formula  space group  system  theory  remark  result  measured
KRbTlI3  C2/c, No. 15  -  PET-MAD-S 1.6 (machine-learned potential)  -  transverse speed of sound in a polycrystal 1.189 km/s; elastic Debye temperature 110.0 K  -
hexagonal Mn3Ge  P63/mmc  +2.4% biaxial strain in the (11-20) plane, other dimensions held  DFT (r2SCAN)  -  mean distance to the nearest neighbour 2.718 Å; shortest distance from Ge to its first shell of neighbours 2.726 Å; longest distance from Ge to its first shell of neighbours 2.782 Å  -
BaBe2Sb2  I4/mmm, No. 139  -  hybrid DFT (HSE06)  doubtful: it includes the strain energy of another functional's geometry  formation energy -0.42 eV per atom  -
SrTiPt2In  I-4m2, No. 119  lattice fixed to that of SrTiPt2Al  vdW-DF3-opt1  -  density of states within about 0.2 eV of the Fermi level 1.011 states/eV per atom  -
Cd5S2SeTe2  R3m, No. 160  -  DFT (PBEsol)  without LO-TO splitting  highest zone-center phonon 282 cm⁻¹  -
MgPb2Se3  P-3m1, No. 164  (0001) plane strained biaxially by -2.4%  DFT (PBEsol)  -  lattice constant a 4.057 Å; lattice constant c 10.56 Å; density 7.455 g/cm³; mean distance to the nearest neighbour 2.882 Å; shortest distance from Mg to its first shell of neighbours 2.763 Å; longest distance from Mg to its first shell of neighbours 2.763 Å  -
CuAgSn  R-3m, No. 166  -  DFT (PBEsol)  -  formation energy 0.06 eV per atom  -
CsScSeTe  R3m, No. 160  -  PET-MAD-S 1.6 (machine-learned potential)  -  lowest optical phonon at the zone centre (negative if imaginary) 53.30 cm⁻¹; mean lattice thermal conductivity at 300 K 2.004 W/(m K); lattice thermal conductivity across the c axis at 300 K 2.269 W/(m K); lattice thermal conductivity along the c axis at 300 K 1.473 W/(m K); mean lattice thermal conductivity at 300 K with a single isotope of each element 2.014 W/(m K)  -
vacancy-ordered double perovskite Cs2PtCl6  Fm-3m, No. 225  -  DFT (PBEsol)  -  volume 29.3 Å³ per atom  volume = 29.41 Å³/atom (diffraction)
LaZn2Al2  I4/mmm, No. 139  -  PET-OMat-S (machine-learned potential)  -  lowest optical phonon at the zone centre (negative if imaginary) 95.87 cm⁻¹  -
Pb2CdSnTe4  P4mm, No. 99  (110) plane strained biaxially by -0.8%  PET-OMAD-S (machine-learned potential)  without LO-TO splitting  highest zone-center phonon 120 cm⁻¹  -
GaAl3Sb4  R3m, No. 160  -  DFT (PBEsol)  doubtful  lattice thermal conductivity along the c axis at 300 K 26.85 W/(m K)  -
Mg3SnS2Te2  P3m1, No. 156  pressure: 6 GPa  DFT (r2SCAN)  without LO-TO splitting  highest zone-center phonon 402 cm⁻¹  -
orthorhombic SnS  Pnma, No. 62  -0.75% axial strain in the [010] direction  hybrid DFT (HSE06)  -  lattice constant a 11.39 Å; lattice constant b 3.936 Å; lattice constant c 4.519 Å; density 4.941 g/cm³; mean distance to the nearest neighbour 2.627 Å; shortest distance from S to its first shell of neighbours 2.627 Å  SnS (orthorhombic, Pnma): a = 4.329 Å (a, setting, XRD, on the paper's own axes); unstrained SnS (herzenbergite, Pnma): density = 5.22 g/cm³
SrRhGa  P4/nmm, No. 129  (001) plane strained biaxially by -1.5%  DFT (r2SCAN)  -  lowest optical phonon at the zone centre (negative if imaginary) 92.66 cm⁻¹  -
MgZnO2  R3m  -  TASK  -  calculated smallest direct gap 2.980 eV  MgZnO2 (alloy, P63mc): band gap = 4.5 eV (film)
DyIrSi3  I4mm, No. 107  +1% axial strain in the [100] direction  DFT (r2SCAN)  doubtful: the cells may be in different spin or electronic states, so their differences needn't come from the stated change  density of states within about 0.2 eV of the Fermi level 0.777 states/eV per atom; spin polarisation near the Fermi level -68.77 %; largest spin moment on one atom 4.568 μB; energy relative to the unstrained cell -6.820 meV/atom; uniaxial stress, positive in tension 1.550 GPa  unstrained DyIrSi3 (I4mm): ordered moment = 8.7 μB (for Dy, average moment, incommensurate modulated structure, 161Dy Mossbauer)
NbNiGe  P4/nmm, No. 129  -  DFT (PBEsol)  -  formation energy -0.52 eV per atom  -
PbSe  P3m1, No. 156  -  hybrid DFT (HSE06)  -  calculated band gap 0.62 eV  PbSe (Fm-3m): band gap = 0.28 eV (direct)
In3N2As  I-4m2, No. 119  -  DFT-LDA  -  volume 18.6 Å³ per atom  -
NiO  Cmcm  -  DFT (PBEsol)  -  density 7.018 g/cm³; mean distance to the nearest neighbour 2.062 Å; lattice constant a 2.837 Å; lattice constant b 4.989 Å; lattice constant c 4.995 Å; mean distance from the Ni site to its 4 nearest neighbours 2.068 Å  NiO (bunsenite, Fm-3m): density = 6.67 g/cm³
CeNi2B2C  I4/mmm, No. 139  -  DFT-LDA  -  density of states within about 0.2 eV of the Fermi level 0.940 states/eV per atom  -
La2AgAuIn2Ga4  C2, No. 5  (001) plane strained biaxially by -0.8%  DFT (r2SCAN)  -  volume 22.0 Å³ per atom  -
Ca2Sn3O8  C2/m, No. 12  +1% axial strain in the [010] direction  DFT (PBEsol)  -  volume 13.9 Å³ per atom  -
LaY2C3O9F3  Amm2, No. 38  -  DFT (PBEsol)  doubtful  electron effective mass 5.65 electron masses  -
CdSnF6  Fm-3m, No. 225  lattice fixed to that of CaSnF6  PBEsol+D3(BJ)-ATM  -  lowest optical phonon at the zone centre (negative if imaginary) -33.64 cm⁻¹; mean electronic relative permittivity 2.142; long-wavelength refractive index (mean over directions) 1.464; birefringence (extraordinary less ordinary index) 0.000  -
HfPt  Cmcm, No. 63  lattice fixed to that of TiPt  optB88-vdW  -  density of states within about 0.2 eV of the Fermi level 0.597 states/eV per atom; mean Fermi velocity 3.906 10⁵ m/s  -
Y2O2Te  I4/mmm, No. 139  -  DFT (PBEsol)  -  volume 18.6 Å³ per atom  -
SnSiS4  I-4, No. 82  -  optB88-vdW  doubtful: it relaxed to a cell whose proportions differ from the given one's by over 8%  volume 24.9 Å³ per atom  -
MgHf3P4  Pm-3m, No. 221  -  hybrid DFT (HSE06)  -  volume 18.0 Å³ per atom  -
Mg2Sc2Cu  I4/mmm, No. 139  uniaxial ε_[100] = -1.5%, ε⊥ = 0  DFT (PBEsol)  -  density of states within about 0.2 eV of the Fermi level 0.893 states/eV per atom  -
MgCdSeTe  R3m  -  PET-OMAD-S (machine-learned potential)  -  lowest optical phonon at the zone centre (negative if imaginary) 35.12 cm⁻¹; mean lattice thermal conductivity at 300 K 5.387 W/(m K); lattice thermal conductivity across the c axis at 300 K 5.799 W/(m K); lattice thermal conductivity along the c axis at 300 K 4.561 W/(m K); mean lattice thermal conductivity at 300 K with a single isotope of each element 5.502 W/(m K)  -